HfTiCu (I4mm, No. 107), uniaxial strain ε = +3% along [100] by PET-OMat-S (machine-learned potential) (remark: without LO-TO splitting) => top zone-centre optical mode 239 cm-1
Sc4Ga3Si5 (Cm) by DFT (PBEsol) (remark: without LO-TO splitting) => top zone-centre optical mode 350 cm-1
YRu2Ge2 (I4/mmm) by HISS (remark: without LO-TO splitting) => top zone-centre optical mode 314 cm-1
YSc3In2N6 (P3m1, No. 156) by r2SCAN meta-GGA (remark: without LO-TO splitting) => top zone-centre optical mode 636 cm-1
CdPbSSe (R3m, No. 160) by DFT-LDA (remark: without LO-TO splitting) => top zone-centre optical mode 240 cm-1
CaCdZn2S4 (Amm2, No. 38), uniaxial strain ε = +1.5% along [100] by r2SCAN meta-GGA (remark: without LO-TO splitting) => top zone-centre optical mode 320 cm-1
GaAlPSb (P-4m2, No. 115), under 3 GPa pressure by r2SCAN meta-GGA (remark: without LO-TO splitting) => top zone-centre optical mode 420 cm-1
Al2At3 (I41/amd), on the lattice of Tl2At3 by DFT (PBEsol) (remark: without LO-TO splitting) => top zone-centre optical mode 111 cm-1
ZrNiCuAl (F-43m, No. 216) by EAM (force field) (remark: without LO-TO splitting) => top zone-centre optical mode 240 cm-1
MgCdPb2As4 (I-4), on the lattice of MgCdPb2P4 by DFT (PBEsol) (remark: without LO-TO splitting) => top zone-centre optical mode 338 cm-1
BaCuIn5 (P4/mmm, No. 123) by DFT (PBEsol) (remark: without LO-TO splitting) => top zone-centre optical mode 148 cm-1
ZnMoO4 (P2/c), +1.5% uniaxial strain along [001] by MACE-MPA-0 (machine-learned potential) (remark: without LO-TO splitting) => top zone-centre optical mode 816 cm-1; vs measured: unstrained ZnMoO4 (P2/c): highest zone-centre phonon = 878 cm⁻¹ (powder, FT-Raman)
CdIn2GeSbAs3 (Cm), +0.75% uniaxial strain along [010] by SevenNet-l3i5 (machine-learned potential) (remark: without LO-TO splitting) => top zone-centre optical mode 220 cm-1
CaCu2Sn2 (C2/m, No. 12), uniaxial strain ε = -0.5% along [001] by r2SCAN meta-GGA (remark: without LO-TO splitting) => top zone-centre optical mode 220 cm-1
AgCuBi2S2Te2 (C2, No. 5) by DFT (PBEsol) (remark: without LO-TO splitting) => top zone-centre optical mode 286 cm-1
Ge3Sn3S2Se4 (P-3m1, No. 164) by PET-OMAD-S (machine-learned potential) (remark: without LO-TO splitting) => top zone-centre optical mode 223 cm-1